DFT results

## InGa₃Al₂P₆ in P3m1, trigonal
SevenNet-0 (machine-learned potential) results
remark: without LO-TO splitting
highest zone-center phonon: 398 cm⁻¹

## ordered In₀.₅Ga₀.₅Se in P6̄m2, hexagonal
MACE-MPA-0+D3(BJ) (machine-learned potential) results
remark: without LO-TO splitting
highest zone-center phonon: 279 cm⁻¹

## ordered PbS₀.₅Se₀.₅ in R3̄m, rhombohedral, +1% biaxial strain parallel to (0001)
r2SCAN results
remark: without LO-TO splitting
highest zone-center phonon: 188 cm⁻¹

## TaSi3Ge4 in P-4m2
MACE-MPA-0 (machine-learned potential) results
remark: without LO-TO splitting
highest zone-center phonon: 328 cm⁻¹

## anatase-type stannic oxide in I4₁/amd, tetragonal
PBEsol results
remark: without LO-TO splitting
highest zone-center phonon: 724 cm⁻¹
experimental value: SnO2 (P42/mnm): highest zone-centre phonon 781 cm⁻¹ (Raman)

## Sr₂GeTiO₆ in P3̄m1, trigonal
SevenNet-l3i5 (machine-learned potential) results
remark: without LO-TO splitting
highest zone-center phonon: 674 cm⁻¹

## Ge2Si5C5 in Cm
MACE-MPA-0 (machine-learned potential) results
remark: doubtful: it relaxed to a cell whose proportions differ from the given one's by over 8%; without LO-TO splitting
highest zone-center phonon: 804 cm⁻¹

## B20 cobalt monosilicide in P2₁3, cubic, +1.5% biaxial (111) strain at constant perpendicular cell length
PET-MAD-S 1.6 (machine-learned potential) results
remark: without LO-TO splitting
highest zone-center phonon: 423 cm⁻¹
experimental value: unstrained CoSi (B20 cubic, P213): highest zone-centre phonon 423.4 cm⁻¹ (single crystal, 40 K, inelastic neutron scattering)

## ordered AlP₀.₅As₀.₅ in P3m1, trigonal
PBE results
remark: without LO-TO splitting
highest zone-center phonon: 404 cm⁻¹

## BiTe in Fm-3m, +0.5% biaxial strain in the (110) plane
GFN1-xTB (tight binding) results
remark: without LO-TO splitting
highest zone-center phonon: 159 cm⁻¹
experimental value: BiTe (P-3m1): highest zone-centre phonon 128 cm⁻¹ (film, Raman at room temperature)

## HgZn3S4 in P3m1, -0.75% biaxial strain in the (0001) plane
PBE results
remark: without LO-TO splitting
highest zone-center phonon: 324 cm⁻¹

## ordered Sc₀.₆Ga₀.₄N in C2/m, monoclinic
PET-OMAD-S+D3(BJ) (machine-learned potential) results
remark: without LO-TO splitting
highest zone-center phonon: 682 cm⁻¹

## Cu₂AgIn in F4̄3m, cubic, using the Li₂AgIn cell parameters
PBEsol results
remark: without LO-TO splitting
highest zone-center phonon: 134 cm⁻¹

## TlGeN₂ in P6₃/mmc, hexagonal
MACE-MPA-0 (machine-learned potential) results
remark: without LO-TO splitting
highest zone-center phonon: 762 cm⁻¹

## B2 AlRu in Pm-3m, -3% uniaxial strain along [111]
r2SCAN results
remark: without LO-TO splitting
highest zone-center phonon: 372 cm⁻¹

## EuB6 in Pm-3m
PET-OMat-S (machine-learned potential) results
remark: without LO-TO splitting
highest zone-center phonon: 1245 cm⁻¹
experimental value: highest zone-centre phonon 1238 cm⁻¹ (powder, A1g mode, Raman)